Simulation summary

r2SCAN predicts that orthorhombic magnesium mercury oxide Mg<sub>3</sub>HgO<sub>4</sub> (Cmmm) has a calculated band gap of 1.21 eV.
PBEsol gives tetragonal K<sub>2</sub>Mg<sub>2</sub>AsBi (P4mm) a volume of 29.6 Å³ per atom.
PBEsol gives hexagonal Sc-Ag-Sn compound ScAgSn (P-6m2) a density of 7.422 g/cm³, a mean distance to the nearest neighbour of 2.844 Å, a lattice constant a of 4.669 Å, a lattice constant c of 3.217 Å and a mean distance from the Sn site to its 3 nearest neighbours of 2.696 Å.
r2SCAN gives tetragonal tin lead silicide Sn<sub>2</sub>PbSi<sub>5</sub> (P-42m) a volume of 25.8 Å³ per atom.
B1WC predicts that tetragonal gold gallium aluminum selenide Au<sub>2</sub>GaAlSe<sub>4</sub> (I-42m) has a volume of 23.8 Å³ per atom.
PBEsol gives inverse Heusler Fe<sub>2</sub>CoSi (remark: without LO-TO splitting) a highest zone-center phonon of 341 cm⁻¹.
As measured, AgGaSe2 (I-42d) has a volume of 24.26 Å³/atom (diffraction). PBEsol gives chalcopyrite AgGaSe<sub>2</sub> a volume of 24.3 Å³ per atom.
HSE06 gives CaInP (P3m1) a calculated band gap of 0.86 eV.
LDA predicts that trigonal tin cadmium telluride SnCdTe<sub>2</sub> (P3m1) (-1.5% biaxial strain in the (0001) plane) has an energy relative to the unstrained cell of 2.745 meV/atom and a mean in-plane stress, positive in tension of -0.812 GPa.
r2SCAN gives tetragonal Ag-Pt compound AgPt (P4/nmm) a bulk modulus of 169 GPa.
HSE06 predicts that Al3As2Sb (I-4m2) has a formation energy of -0.49 eV per atom.
r2SCAN gives hexagonal lutetium copper silicide LuCuSi (P6<sub>3</sub>mc) (+3% biaxial strain in the (0001) plane, other dimensions held) (remark: without LO-TO splitting) a highest zone-center phonon of 285 cm⁻¹.